Computed values

Q: What does B3LYP give for chalcopyrite ZnSiAs<sub>2</sub> (uniaxially strained by +3.6% along [001], zero transverse strain)?
A: The calculated smallest direct gap is 1.998 eV.
When unstrained ZnSiAs2 (chalcopyrite, I-42d) is measured, the smallest direct gap is 2.13 eV (300 K, A transition, pseudodirect material).

Task: estimate the CAM-B3LYP result for zinc-blende GaN (+1.6% [110] uniaxial strain).
Answer: calculated smallest direct gap 5.956 eV, energy relative to the unstrained cell 2.778 meV/atom and uniaxial stress, positive in tension 4.982 GPa
Experiment gives unstrained GaN (F-43m) a band gap of 3.28 eV.

Task: estimate the hybrid DFT (HSE06) result for ZnAg<sub>2</sub>GeSe<sub>3</sub>Te [Cm, no. 8].
Answer: calculated smallest direct gap 0.551 eV

Q: What does hybrid DFT (HSE06) give for Cu<sub>2</sub>BaSe<sub>2</sub> [Pnma, no. 62] (ε<sub>biax</sub> = -1.2% in the (001) plane)?
A: The calculated smallest direct gap is 1.729 eV.
In experiments on Cu2BaSe2 (Pnma), the optical gap is 1.8 eV (roughly, at room temperature, by optical transmission and diffuse reflectance, on a polycrystal).

Task: estimate the r2SCAN+rVV10 result for Mo<sub>2</sub>AgScO<sub>8</sub> [P-3m1, no. 164].
Answer: calculated smallest direct gap 3.103 eV

Task: estimate the HSE06@PBE result for a free-standing 2D crystal of InSe.
Answer: calculated smallest direct gap 2.266 eV

Q: What does hybrid DFT (HSE06) give for Co<sub>8</sub>P<sub>8</sub>Te<sub>5</sub>Se<sub>3</sub> [P1, no. 1] (ε<sub>biax</sub> = -1% in the (001) plane)?
A: The calculated smallest direct gap is 1.368 eV and the hole mass (harmonic mean over directions) is 0.374 m_e.

Q: What does DFT-PBEsol give for K2NiF4-type ZrBa<sub>2</sub>O<sub>4</sub>?
A: The calculated smallest direct gap is 3.127 eV.

Q: What does RS-DDH give for β-TeO2 [Pbca] (-4.5% biaxial strain in the (001) plane)?
A: The calculated smallest direct gap is 3.663 eV.
Measurements on unstrained TeO2 (Pbca) find an optical gap of 3.7 eV (optical absorption).

Q: What does hybrid DFT (HSE06) give for GaCsO<sub>2</sub> [Fd-3m, no. 227]?
A: The calculated smallest direct gap is 4.861 eV.

Task: estimate the hybrid DFT (HSE06) result for α-V2O5 [Pmmn] (+2.25% shear strain between [010] and [001]) (remark: doubtful: it relaxed to a cell whose proportions differ from the given one's by over 8%).
Answer: calculated smallest direct gap 4.016 eV, energy relative to the unstrained cell 0.459 meV/atom and shear stress 0.476 GPa
When unstrained V2O5 (Pmmn) is measured, the smallest direct gap is 2.3 eV (powder, diffuse reflectance).

Task: estimate the HSEsol result for SnSi2O6 [C2].
Answer: calculated smallest direct gap 5.347 eV

Q: What does hybrid DFT (HSE06) give for GaPd<sub>2</sub>Ti<sub>2</sub>Sb [Ama2, no. 40] (under an applied pressure of 2.5 GPa)?
A: The calculated smallest direct gap is 0.918 eV.

Task: estimate the r2SCAN-L result for SnMgCs<sub>2</sub>Se<sub>4</sub> [I-42m, no. 121].
Answer: calculated smallest direct gap 2.159 eV

Task: estimate the BEEF-vdW result for TiAlAgTe<sub>4</sub> [I-4, no. 82] (lattice parameters set to AgAlSnTe<sub>4</sub> values).
Answer: calculated smallest direct gap 0.943 eV

Q: What does DFT (r2SCAN) give for Zn<sub>2</sub>HgBeSe<sub>4</sub> [R3m, no. 160] (+1% [0001] uniaxial strain)?
A: The calculated smallest direct gap is 0.749 eV.